At the at 0 K, r2SCAN level, Rb2Br3ClF2 in I4mm, tetragonal shows a largest clamped Pockels coefficient r of 23.57 pm/V, a clamped n³r in the best direction of 216.5 pm/V and a largest clamped n³r over the permittivity along the field of 13.25 pm/V.
At the r2SCAN+rVV10 level, antimony trifluoride in C2/c, monoclinic shows a volume of 17.4 Å³ per atom. As measured, SbF3 (Ama2) has a volume of 16.76 Å³/atom (diffraction).
According to rev-vdW-DF2, Zr2AsTe2 in R-3m, rhombohedral has a density of 6.62 g/cm³, an energy above competing phases of -24 meV/atom and a states at Fermi level of 0.40 per eV per atom.
At the r2SCAN+rVV10 level, vanadium pentoxide in Cc, monoclinic shows a calculated band gap of 1.88 eV. In experiments on V2O5 (orthorhombic layered (Pmmn)), the optical gap is 2.3 eV (single crystal, 300 K, transmission EELS).